[LDA] InNaO [P4/mmm]: density of electronic states g(E) within roughly 0.4 eV on either side of the Fermi level = 0.226 states/eV per atom
[SevenNet-0 (machine-learned potential)] orthorhombic SnPb3S4 [Cmmm]: E_form = -0.50 eV per atom
[PBE] hexagonal cadmium(II) telluride [P6222]: calculated band gap = 0.18 eV; vs experiment: CdTe (zincblende, F-43m): band gap = 1.4 eV
[PBEsol] orthorhombic strontium zirconium trioxide [Cmcm]: E_form = -3.41 eV per atom; vs experiment: SrZrO3 (Pnma): formation enthalpy = -422.6 kcal/mol (298 K)
[MACE-MPA-0 (machine-learned potential)] orthorhombic BaSrZr2O6 [Pmm2] (remark: without LO-TO splitting): top zone-centre optical mode = 746 cm^-1
[GFN1-xTB (tight binding)] trigonal Cu3IBr2 [P-3m1]: bulk modulus B0 = 68 GPa
[PET-OMat-S (machine-learned potential)] hexagonal samarium(II) telluride [P63/mmc], initialized in the wurtzite phase: E_form = -1.16 eV per atom
[PBE+U] monoclinic nickel tungsten oxide, magnetic ordering: ferromagnetic: largest atomic spin magnetic moment = 1.715 μB; vs experiment: NiWO4 (P2/c): ordered moment = 2.25 μB (for Ni, by neutron diffraction, on a single crystal)
[PBEsol] YDy3Ni4Sb4 [P-43m], at 12 GPa: calculated band gap = 0.00 eV
[HSE03] GaAlPAs [Pmm2], +1% biaxial strain in the (001) plane: calculated direct band gap = 1.920 eV
[EAM (force field)] B2 W0.5Mo0.5, initially P4/mmm: V/N = 15.9 Å^3/atom
[optB86b-vdW] cubic HfNiSi [F-43m]: lowest optical-branch frequency at the BZ center (negative for an imaginary mode) = 240.9 cm^-1
[HSE06@PBE] zinc-blende gallium monoarsenide, +3% [110]/[001] shear strain: calculated direct band gap = 1.117 eV; vs experiment: unstrained GaAs (zincblende, F-43m): band gap = 1.43 eV
[LDA] YScSi2O7 [C2], +1.8% shear strain between [010] and [100]: calculated direct band gap = 4.956 eV
[PBE+D3(BJ)] cubic Ca3AsSb [Pm-3m], under uniaxial strain of +2.4% in the [110] direction: calculated direct band gap = 0.385 eV
[PBE] tungsten(IV) telluride, 2D slab: VBM depth below vacuum = 4.69 eV